orthorhombic KNbO$_{3}$, H replacing O (6-fold site), sublattice concentration 1/18 / r²SCAN / a-axis lattice constant 3.984 Å / lattice parameter b 5.680 Å / cell length c 5.681 Å / d$_{avg}$ (doped site to nearest atom) 2.185 Å / change in average atomic volume -1.214 %
triclinic K$_{2}$PbSeTe [No. 2], Au replacing Pb, sublattice concentration 1/6 / HSE / a-axis lattice constant 9.441 Å / lattice parameter b 4.520 Å / cell length c 9.906 Å / d$_{avg}$ (doped site to nearest atom) 2.439 Å / change in average atomic volume -1.412 %
monoclinic CdHg$_{2}$Te$_{3}$ [No. 9] / r²SCAN / a-axis lattice constant 8.044 Å / lattice parameter b 13.93 Å / cell length c 8.048 Å / mass per unit volume 7.006 g cm⁻³ / mean distance to the closest neighbouring atom 2.841 Å / conventional unit cell angle β 109.5 degrees
orthorhombic Pb$_{3}$SeTe$_{2}$ [No. 71] / r²SCAN / a-axis lattice constant 4.532 Å / lattice parameter b 6.435 Å / cell length c 13.61 Å
monoclinic CuInSTe [No. 9] / r²SCAN / a-axis lattice constant 8.303 Å / lattice parameter b 8.308 Å / cell length c 7.200 Å
rhombohedral ordered Cd$_{0.75}$Hg$_{0.25}$S$_{0.75}$Se$_{0.25}$ [No. 160] / r²SCAN / a-axis lattice constant 4.216 Å / cell length c 41.26 Å
orthorhombic Sr$_{2}$Rh$_{4}$ZnSn$_{3}$ [No. 21], Bi replacing Sn (5-fold site), sublattice concentration 1/9 / r²SCAN / a-axis lattice constant 6.316 Å / lattice parameter b 6.325 Å / cell length c 10.77 Å / average nearest-neighbor distance at the 5-coordinate dopant site 2.685 Å / change in average atomic volume 0.561 %
hexagonal CeNiAs [No. 187], Si replacing As, sublattice concentration 1/8 / GGA-PBEsol / a-axis lattice constant 4.059 Å / cell length c 3.871 Å / average nearest-neighbor distance at the 3-coordinate dopant site 2.297 Å / change in average atomic volume -0.214 %
triclinic TiVO$_{4}$ [No. 2] / r²SCAN / a-axis lattice constant 3.728 Å / lattice parameter b 6.359 Å / cell length c 6.458 Å
monoclinic NaSeAsS [No. 9] / HSE / a-axis lattice constant 13.17 Å / lattice parameter b 5.816 Å / cell length c 5.766 Å
hexagonal MgB$_{2}$, Ti replacing Mg, sublattice concentration 1/8 / r²SCAN / a-axis lattice constant 3.064 Å / cell length c 3.464 Å / average nearest-neighbor distance at the 12-coordinate dopant site 2.449 Å / change in average atomic volume -1.633 %
LiTl4F5 [I4/m], Cl substituting for F (2-fold site), 1 in 15 / GGA-PBEsol / a-axis lattice constant 9.408 Å / cell length c 4.153 Å / average nearest-neighbor distance at the 2-coordinate dopant site 2.335 Å / change in average atomic volume 3.819 %
monoclinic Ti$_{8}$C$_{3}$N$_{2}$ [No. 12] / r²SCAN / a-axis lattice constant 10.48 Å / lattice parameter b 6.056 Å / cell length c 5.249 Å / mass per unit volume 4.744 g cm⁻³ / mean distance to the closest neighbouring atom 2.086 Å / conventional unit cell angle β 110.1 degrees
orthorhombic Ta$_{4}$N$_{3}$ [No. 69] / r²SCAN / a-axis lattice constant 6.201 Å / lattice parameter b 6.208 Å / cell length c 8.592 Å / mass per unit volume 15.38 g cm⁻³ / mean distance to the closest neighbouring atom 2.169 Å / average distance between Ta and its 4 nearest neighbours 2.185 Å
monoclinic Rb$_{4}$NiO$_{4}$ [No. 12] / r²SCAN / a-axis lattice constant 9.433 Å / lattice parameter b 6.422 Å / cell length c 6.142 Å / mass per unit volume 4.307 g cm⁻³ / mean distance to the closest neighbouring atom 2.246 Å / conventional unit cell angle β 105.7 degrees
TiTaFeCo [F-43m] / r²SCAN / a-axis lattice constant 6.048 Å / mass per unit volume 10.32 g cm⁻³ / mean distance to the closest neighbouring atom 2.619 Å / minimum interatomic distance 2.619 Å
monoclinic Mn$_{3}$Ga [No. 11], Al replacing Ga, sublattice concentration 1/8 / GGA-PBEsol (remark: doubtful) / a-axis lattice constant 5.026 Å / lattice parameter b 4.143 Å / cell length c 5.157 Å / average nearest-neighbor distance at the 12-coordinate dopant site 2.566 Å / change in average atomic volume 0.196 %
HP-clinoenstatite MgSiO$_{3}$, C replacing O (4-fold site), doped with 8.33% carbon / HSE / a-axis lattice constant 9.745 Å / lattice parameter b 8.911 Å / cell length c 5.022 Å / d$_{avg}$ (doped site to nearest atom) 1.793 Å / change in average atomic volume 4.242 %
cubic BaSrPt [No. 216], Pd replacing Pt, sublattice concentration 1/8 / r²SCAN / a-axis lattice constant 7.543 Å / average nearest-neighbor distance at the 8-coordinate dopant site 3.296 Å / change in average atomic volume 0.470 %
Sc4RuZnGa2 [R-3m] / r²SCAN / a-axis lattice constant 4.662 Å / cell length c 22.78 Å
orthorhombic Pb$_{3}$Zr$_{2}$TiO$_{9}$ [No. 38] / r²SCAN / a-axis lattice constant 12.08 Å / lattice parameter b 5.838 Å / cell length c 6.005 Å
orthorhombic ordered Mg$_{0.75}$Cd$_{0.25}$O [No. 31], Ga replacing Cd, sublattice concentration 1/4 / r²SCAN / a-axis lattice constant 6.668 Å / lattice parameter b 5.771 Å / cell length c 5.261 Å / average nearest-neighbor distance at the 4-coordinate dopant site 1.902 Å / change in average atomic volume -1.163 %
rhombohedral Pd$_{2}$AgB [No. 160] / r²SCAN / a-axis lattice constant 3.100 Å / cell length c 20.35 Å
orthorhombic Ca$_{2}$In$_{8}$Sn [No. 65], Pb replacing In (site 3 of 3), sublattice concentration 1/24 / r²SCAN / a-axis lattice constant 6.597 Å / lattice parameter b 6.607 Å / cell length c 13.76 Å / average nearest-neighbor distance at the 10-coordinate dopant site 3.340 Å / change in average atomic volume 0.572 %
monoclinic Sr$_{3}$Pt$_{7}$Zn$_{2}$ [No. 12], Ga replacing Zn, sublattice concentration 1/6 / r²SCAN / a-axis lattice constant 9.661 Å / lattice parameter b 5.577 Å / cell length c 9.096 Å / average nearest-neighbor distance at the 6-coordinate dopant site 2.553 Å / change in average atomic volume 0.164 %
trigonal ordered PtS$_{0.2}$SeTe$_{0.8}$ [No. 156], Br replacing Se (site 2 of 5), sublattice concentration 1/15 / r2SCAN+D3(BJ) / a-axis lattice constant 3.853 Å / cell length c 25.98 Å / average nearest-neighbor distance at the 3-coordinate dopant site 2.695 Å / change in average atomic volume 0.775 %
hexagonal RaIn$_{2}$P$_{2}$ [No. 194], Ga replacing In, sublattice concentration 1/12 / r²SCAN / a-axis lattice constant 4.207 Å / cell length c 18.74 Å / average nearest-neighbor distance at the 4-coordinate dopant site 2.557 Å / change in average atomic volume -1.191 %
α-NbPd$_{3}$ / r²SCAN / a-axis lattice constant 3.902 Å / cell length c 8.021 Å; vs measured: a = 3.87, c = 7.96 Å (diffraction)
epsilon-Ti$_{2}$N [No. 136], Sr replacing Ti, sublattice concentration 1/16 / r²SCAN / a-axis lattice constant 5.023 Å / cell length c 3.065 Å / average nearest-neighbor distance at the 3-coordinate dopant site 2.369 Å / change in average atomic volume 4.933 %
tetragonal ordered In$_{0.875}$Ga$_{0.125}$As [No. 119], P replacing As (next to 4 In), sublattice concentration 1/16 / r²SCAN / a-axis lattice constant 8.553 Å / cell length c 12.06 Å / average nearest-neighbor distance at the 4-coordinate dopant site 2.561 Å / change in average atomic volume -0.660 %
monoclinic LiCa$_{2}$NTe [No. 12] / HSE (remark: doubtful: a label or description may not fit the structure that was computed) / a-axis lattice constant 6.906 Å / lattice parameter b 6.905 Å
trigonal Cu$_{2}$FeAlO$_{4}$ [No. 164] / r²SCAN / a-axis lattice constant 2.923 Å / cell length c 11.43 Å / mass per unit volume 5.379 g cm⁻³ / mean distance to the closest neighbouring atom 1.868 Å / minimum interatomic distance 1.821 Å